First-principles data

## rhombohedral NiAl2GeO6 (#146)
r2SCAN+U results
mean net atomic charge of Ni from Bader analysis: 1.33 e
mean net atomic charge of Al from Bader analysis: 2.59 e
mean net atomic charge of Ge from Bader analysis: 2.52 e
mean net atomic charge of O from Bader analysis: -1.51 e

## TiCrMn (Imma)
r2SCAN meta-GGA results
on-site magnetic moment m_Ti: -0.39 μB
on-site magnetic moment m_Cr: -0.69 μB
on-site magnetic moment m_Mn: 2.13 μB

## vacancy-ordered double perovskite cesium hexachlorozirconate
r2SCAN+rVV10 results
E_f: -2.40 eV/atom
experiment: formation enthalpy -1992 kJ/mol (298 K)

## rhombohedral CaRh3Ge7 (#167)
r2SCAN meta-GGA results
real part ε1 of the complex permittivity for 633 nm light: 7.7
imaginary part of the relative permittivity at 633 nm: 23

## orthorhombic SrMgCu10 (#47)
r2SCAN meta-GGA results
resistivity × MFP, worst axis: 15.6 ×10⁻¹⁶ Ω m²

## rhombohedral Rb2LiZnF6 (#166)
r2SCAN meta-GGA results
DOS at the Fermi level: 0.74 per eV per atom

## trigonal Tl6PuBr8 (#162)
r2SCAN+U results
Pu spin moment magnitude (with SOC): 5.24 μB
total spin mag. moment incl. SO coupling: 5.78 μB per formula unit

## rhombohedral AgTaO3 (silver tantalate) (#161)
r2SCAN + SOC results
SOC-corrected r2SCAN band gap: 2.28 eV

## hexagonal V4AuInC2 (#187)
r2SCAN meta-GGA results
E_f: -0.44 eV/atom

## hexagonal La3NiGa3Ge2 (#189)
r2SCAN meta-GGA results
DOS at the Fermi level: 0.49 per eV per atom

## monoclinic Ca2PbVCl8 (#10)
r2SCAN+U+rVV10 results
V spin moment magnitude (with SOC): 2.52 μB

## trigonal RaSr2S3 (#164)
r2SCAN+rVV10 results
nearest-neighbour Sr–S distance: 3.04 Å
nearest-neighbour Ra–S distance: 3.23 Å

## cubic ZrCo4In (#216)
r2SCAN meta-GGA results
net spin moment: 1.09 Bohr magnetons per atom

## Ca2Pd4Sn3Bi (P-4m2)
r2SCAN meta-GGA results
resistivity × MFP, worst axis: 42.8 ×10⁻¹⁶ Ω m²

## NbAuGa (P21/m)
r2SCAN meta-GGA results
spectral reflectance R(λ) at 450 nm: 51 %
spectral reflectance R(λ) at 550 nm: 53 %
spectral reflectance R(λ) at 633 nm: 54 %
spectral reflectance R(λ) at 650 nm: 54 %

## hexagonal TaNi6Zn (#187)
r2SCAN meta-GGA results
interband ε2 at 0.5 eV: 74
interband ε2 at 0.75 eV: 72
interband ε2 at 1 eV: 62
interband ε2 at 1.25 eV: 44
interband ε2 at 1.5 eV: 35
interband ε2 at 2 eV: 31

## tetragonal YMg5 (#123)
r2SCAN meta-GGA results
E_f: -0.04 eV/atom

## tetragonal Rb2Li2TiS4 (#132)
r2SCAN+rVV10 results
me* in the ab plane: 1.8 m_0
electron effective mass along c: 3.3 m_0

## monoclinic C3H6N4O3 (#15)
r2SCAN+rVV10 results
volume: 8.1 Å³ per atom
experiment: volume 8.67 Å³/atom (diffraction)

## triclinic C26H34N8NiO6S2 (#2)
r2SCAN+rVV10 shifted to the HSE06 gap results
n∞: 1.82
high-frequency relative permittivity: 3.31
refractive index at 589 nm: 1.91
Δn(λ → ∞): 0.535
birefringence (λ = 589 nm): 0.686
absorption threshold for vertical transitions at α = 1 μm⁻¹: 2.85 eV

## hexagonal YPd2Cu3 (#191)
r2SCAN meta-GGA results
spectral reflectance R(λ) at 450 nm: 53 %
spectral reflectance R(λ) at 550 nm: 55 %
spectral reflectance R(λ) at 633 nm: 59 %
spectral reflectance R(λ) at 650 nm: 60 %

## Sr2NiCu3Sn4 (P-4m2)
r2SCAN meta-GGA results
unscreened Drude plasma frequency ħω_p: 5.10 eV
lowest unscreened intraband plasma energy over electric-field directions: 2.88 eV
energy of the lowest plasmon mode: 12.31 eV
negative of the ratio of the real to the imaginary part of the permittivity at 633 nm: 0.70
solar absorptance αs (opaque): 37 %
daylight transmission at 10 nm thickness: 43 %

## tetragonal FeCo2Ir (#123)
r2SCAN meta-GGA results
net spin moment: 1.98 Bohr magnetons per atom

## monoclinic NaNpO(PO4) (#15)
r2SCAN+U results
nearest-neighbour P–O distance: 1.54 Å
nearest-neighbour Np–O distance: 2.11 Å
nearest-neighbour Na–O distance: 2.25 Å

## cubic Tl4PaU3O12 (#229)
r2SCAN+U results
electron DOS mass mde: 8.2 m_0
effective density of states at the conduction band edge at room temperature: 5.9e+20 per cm³
E(next same-spin CB) − E(lowest CB): 0.00 eV
effective mass of a hole (m*h): 38 m_0
hole DOS effective mass: 20 m_0
NV (300 K): 2.3e+21 per cm³

## monoclinic Zn4MnS5 (#8)
HSE06 hybrid DFT results
calculated band gap Eg: 3.36 eV

## orthorhombic SrLaAgTeS2 (#63)
r2SCAN+rVV10 results
principal EFG component Vzz at the S site: 5.35 ×10²¹ V/m²
asymmetry parameter η of the S EFG tensor: 0.20
absolute value of eQV_zz/h at the sulfur nucleus: 8.97 MHz
S NQR frequency ν_NQR (highest line): 4.51 MHz

## SrMg3Ag2 (C2/m)
r2SCAN meta-GGA results
interband ε2 at 3 eV: 3.9
interband ε2 at 5 eV: 1.8

## Au8Ga3 (Cmmm)
r2SCAN meta-GGA results
plasma energy: 6.69 eV
square root of the mean-square Fermi velocity: 10.3 ×10⁵ m/s
electrical resistivity times electron MFP: 12.1 ×10⁻¹⁶ Ω m²
minimum plasma energy ħω_p: 6.41 eV
largest principal plasma frequency: 6.99 eV
ρ0λ along the best axis: 11.4 ×10⁻¹⁶ Ω m²

## monoclinic MgZnTe2 (#8)
r2SCAN+rVV10 results
hole eff. mass (b direction): 0.76 m_0
effective mass of holes at 8° to the c-axis: 1.2 m_0
m* of holes at 8° from the normal to (100): 1.4 m_0

## orthorhombic Sc6RuCu5 (#65)
r2SCAN meta-GGA results
resistivity × MFP, worst axis: 12.2 ×10⁻¹⁶ Ω m²

## tetragonal LaMg2SnGe (#107), Mössbauer hyperfine parameters of 119Sn
r2SCAN meta-GGA results
δIS (Sn, rel. to CaSnO3 or SnO2): 1.93 mm/s
tin quadrupole splitting Δ: -1.48 mm/s
principal EFG component Vzz at the Sn site: 17.9 ×10²¹ V/m²
asymmetry parameter η of the Sn EFG tensor: 0.00